Simulation summary

crystal	symmetry	system	method	remark	result	experiment
tetragonal Co1 Sc2	I4/mcm	-	DFT-PBEsol	-	density of states within about 0.2 eV of the Fermi level 1.223 states/eV per atom; Drude plasma energy (mean over directions) 3.117 eV; Drude plasma energy (in the basal plane) 3.377 eV; Drude plasma energy (along c) 2.520 eV; resistivity times mean free path, ρλ (mean over directions) 13.11 10⁻¹⁶ Ω m²; resistivity times mean free path, ρλ (in the basal plane) 11.17 10⁻¹⁶ Ω m²	-
rocksalt sodium hydride	-	-	DFT-PBE	without LO-TO splitting	highest zone-center phonon frequency 505 cm-1	highest zone-centre phonon = 500.3 cm⁻¹ (powder, zone-centre TO phonon)
B1 lithium chloride	-	under 5 GPa	DFT-PBEsol	-	lattice constant a 4.877 Å; density 2.428 g/cm³; mean distance to the nearest neighbour 2.438 Å; shortest distance from Cl to its first shell of neighbours 2.438 Å; longest distance from Cl to its first shell of neighbours 2.438 Å; change in volume -10.52 %	LiCl (cF8, Fm-3m) at ambient pressure: a = 5.13 Å; LiCl (rock salt, Fm-3m) at ambient pressure: density = 2.068 g/cm³ (295 K, X-ray density)
cubic Al4 P3 Sb1	P-43m	-	DFT (LDA)	-	volume 22 Å³/atom	-
fluorite-type SnO2	Fm-3m	-	TPSS	-	energy relative to the rutile structure 208.0 meV/atom	-
cubic Cl1 F3 Sr2	Pn-3m	-	DFT (LDA)	-	mean electron effective mass 0.49 m_e	-
hexagonal Hf1 N2 Ti1	P-6m2	-	PET-OMAD-S (machine-learned potential)	-	formation energy -1.9 eV/atom	-
wurtzite ZnS	P63mc	-	PET-OMat-S (machine-learned potential)	without LO-TO splitting	highest zone-center phonon frequency 323 cm-1	ZnS (F-43m): highest zone-centre phonon = 277 cm⁻¹ (Raman scattering at room temperature)